Q: What does SOGGA give for ordered Sn0.5Ge0.5 (Pmma)?
A: The D(E) averaged from about 0.2 eV below to about 0.2 eV above EF is 0.094 states/eV per atom.

Q: What does rev-vdW-DF2 give for C1 Sb1 Ti2 (P63/mmc)?
A: The D(E) averaged from about 0.2 eV below to about 0.2 eV above EF is 0.719 states/eV per atom.

Q: What does DFT-LDA give for Se1 Ta2 (P4/nmm) ((001) biaxial strain, ε = +3%)?
A: The D(E) averaged from about 0.2 eV below to about 0.2 eV above EF is 0.477 states/eV per atom, the energy relative to the unstrained structure is 34.88 meV/atom and the mean in-plane stress σ∥ (positive = tensile) is 10.51 GPa.

Q: What does GGA-PBEsol give for Ge1 Ti1 (P-6m2)?
A: The D(E) averaged from about 0.2 eV below to about 0.2 eV above EF is 0.710 states/eV per atom, the spin polarisation near the Fermi level is 47.70 % and the maximum local spin moment is 0.905 Bohr magnetons.

Q: What does AM05 give for Ag2 Cd1 Pb1 S2 Se2 (Fmm2)?
A: The D(E) averaged from about 0.2 eV below to about 0.2 eV above EF is 0.292 states/eV per atom.

Task: estimate the r²SCAN result for Ba1 In1 Mg1 Pt2 (I-4m2).
Answer: D(E) averaged from about 0.2 eV below to about 0.2 eV above EF 0.462 states/eV per atom, ħω_p (directional average) 4.697 eV, free-carrier plasma energy in the ab plane 4.738 eV, intraband plasma energy for polarisation parallel to the c axis 4.612 eV, ρ0λ averaged over transport directions 15.33 10⁻¹⁶ Ω m² and in-plane ρλ product 14.40 10⁻¹⁶ Ω m²

Task: estimate the r2SCAN+rVV10 result for V2Nb2CN3 (P4mm) (on the lattice of Ti2Nb2CN3).
Answer: D(E) averaged from about 0.2 eV below to about 0.2 eV above EF 0.738 states/eV per atom

Task: estimate the MS0 result for Bi2 Mg6 N1 (Fm-3m).
Answer: D(E) averaged from about 0.2 eV below to about 0.2 eV above EF 0.300 states/eV per atom

Task: estimate the HSE06+D3(BJ) result for S4 Se2 Sn1 Ta2 (C2/m).
Answer: D(E) averaged from about 0.2 eV below to about 0.2 eV above EF 0.128 states/eV per atom

Task: estimate the optB88-vdW result for B1 W2 (I4/mcm) ((110) biaxial strain, ε = -0.75%).
Answer: D(E) averaged from about 0.2 eV below to about 0.2 eV above EF 0.575 states/eV per atom

Task: estimate the rev-vdW-DF2 result for Au1 In4 Sb5 (R3m).
Answer: D(E) averaged from about 0.2 eV below to about 0.2 eV above EF 0.458 states/eV per atom

Q: What does vdW-DF3-opt1 give for Ba1 Cu1 Ga1 (P-6m2) (cell parameters taken from BaPdGa)?
A: The D(E) averaged from about 0.2 eV below to about 0.2 eV above EF is 0.853 states/eV per atom and the average Fermi velocity is 3.897 10⁵ m/s.

Task: estimate the MGGAC result for Cu1 Sn1 Zr1 (P63mc) ((0001) biaxial strain, ε = +1.5%) (remark: doubtful).
Answer: D(E) averaged from about 0.2 eV below to about 0.2 eV above EF 0.326 states/eV per atom

Q: What does r2SCAN+rVV10+SOC give for Mo4 Nb1 V1 (Cmmm)?
A: The D(E) averaged from about 0.2 eV below to about 0.2 eV above EF is 0.469 states/eV per atom.

Q: What does TM give for Zr2S3Te (P3m1) (+1% biaxial strain in the (0001) plane, other dimensions held)?
A: The D(E) averaged from about 0.2 eV below to about 0.2 eV above EF is 0.243 states/eV per atom.

Q: What does r²SCAN give for ordered Ba0.75Ca0.25 (Fm-3m)?
A: The D(E) averaged from about 0.2 eV below to about 0.2 eV above EF is 1.599 states/eV per atom, the ħω_p (directional average) is 1.982 eV and the ρ0λ averaged over transport directions is 30.69 10⁻¹⁶ Ω m².

Task: estimate the r²SCAN result for Hf1 N2 Sc1 (P4/mmm).
Answer: D(E) averaged from about 0.2 eV below to about 0.2 eV above EF 0.212 states/eV per atom, average Fermi velocity 9.340 10⁵ m/s, ħω_p (directional average) 6.880 eV, free-carrier plasma energy in the ab plane 6.960 eV, intraband plasma energy for polarisation parallel to the c axis 6.716 eV and ρ0λ averaged over transport directions 10.67 10⁻¹⁶ Ω m²

Task: estimate the MS2 result for SrScGa2 (Amm2).
Answer: D(E) averaged from about 0.2 eV below to about 0.2 eV above EF 0.611 states/eV per atom and average Fermi velocity 3.788 10⁵ m/s

Task: estimate the GGA-PBEsol result for Co1 Cr1 Pd2 (P4/mmm) (remark: doubtful).
Answer: D(E) averaged from about 0.2 eV below to about 0.2 eV above EF 1.201 states/eV per atom, average Fermi velocity 2.412 10⁵ m/s, spin polarisation near the Fermi level 92.40 % and maximum local spin moment 2.727 Bohr magnetons

Q: What does HSE03 give for ordered Zr0.25Hf0.75C (Cmmm) (cell parameters taken from ZrTa3C4)?
A: The D(E) averaged from about 0.2 eV below to about 0.2 eV above EF is 0.103 states/eV per atom.

Task: estimate the r2SCAN+rVV10 result for V2CO (P4/mmm) (remark: not the ground state; doubtful).
Answer: D(E) averaged from about 0.2 eV below to about 0.2 eV above EF 0.609 states/eV per atom, average Fermi velocity 2.859 10⁵ m/s, spin polarisation near the Fermi level 35.43 % and maximum local spin moment 2.044 Bohr magnetons

Task: estimate the DFT-LDA result for A15 Mo3Sn (Pm-3n).
Answer: D(E) averaged from about 0.2 eV below to about 0.2 eV above EF 0.531 states/eV per atom

Task: estimate the r2SCAN+rVV10 result for TiPt5P (P4/mmm).
Answer: D(E) averaged from about 0.2 eV below to about 0.2 eV above EF 0.549 states/eV per atom

Task: estimate the AM05 result for Cu7 Pd1 (Fm-3m).
Answer: D(E) averaged from about 0.2 eV below to about 0.2 eV above EF 0.289 states/eV per atom

Task: estimate the TM result for ScZrRhCu (F-43m) (at 6 GPa).
Answer: D(E) averaged from about 0.2 eV below to about 0.2 eV above EF 0.723 states/eV per atom and average Fermi velocity 4.023 10⁵ m/s

Q: What does r2SCAN+rVV10 give for CrGa2S4 (P-3m1) (-1.5% biaxial strain in the (0001) plane)?
A: The D(E) averaged from about 0.2 eV below to about 0.2 eV above EF is 0.509 states/eV per atom, the spin polarisation near the Fermi level is 77.26 %, the maximum local spin moment is 3.467 Bohr magnetons, the energy relative to the unstrained structure is 3.728 meV/atom and the mean in-plane stress σ∥ (positive = tensile) is -2.053 GPa.

Q: What does PBEsol+D3 give for hexagonal diamond Sn (P63/mmc)?
A: The D(E) averaged from about 0.2 eV below to about 0.2 eV above EF is 0.046 states/eV per atom.

Task: estimate the GGA-PBEsol result for Ti3 W5 (Pm).
Answer: D(E) averaged from about 0.2 eV below to about 0.2 eV above EF 1.004 states/eV per atom, polycrystalline shear modulus in the Voigt-Reuss-Hill approximation 69.52 GPa, polycrystalline Young's modulus (Hill) 189.7 GPa, Poisson's ratio from the Hill-averaged bulk and shear moduli 0.364, longitudinal wave velocity of the polycrystalline aggregate 4.846 km/s and transverse sound velocity vt of the polycrystalline aggregate 2.238 km/s

Q: What does rMS-RPBEl give for Cs1 Eu1 S2 (P63/mmc)?
A: The D(E) averaged from about 0.2 eV below to about 0.2 eV above EF is 0.843 states/eV per atom, the spin polarisation near the Fermi level is 100 % and the maximum local spin moment is 6.225 Bohr magnetons.

Q: What does BLYP give for L12 Fe3Ge ((001) plane strained biaxially by +1.6%, remaining dimensions unchanged)?
A: The D(E) averaged from about 0.2 eV below to about 0.2 eV above EF is 0.897 states/eV per atom, the average Fermi velocity is 2.592 10⁵ m/s, the spin polarisation near the Fermi level is -26.11 %, the maximum local spin moment is 2.313 Bohr magnetons, the energy relative to the unstrained structure is 5.386 meV/atom and the mean in-plane stress σ∥ (positive = tensile) is 3.939 GPa.
Measurements on unstrained Fe3Ge (Pm-3m) find an ordered moment of 2.2 μB (for Fe, magnetization and Mossbauer spectroscopy).

Task: estimate the DFT-LDA result for Ca1 Ga3 Li1 Ru1 (R3m) ((0001) biaxial strain, ε = +0.75%).
Answer: D(E) averaged from about 0.2 eV below to about 0.2 eV above EF 0.634 states/eV per atom

Task: estimate the r²SCAN result for CdPd5As (P4/mmm).
Answer: D(E) averaged from about 0.2 eV below to about 0.2 eV above EF 0.317 states/eV per atom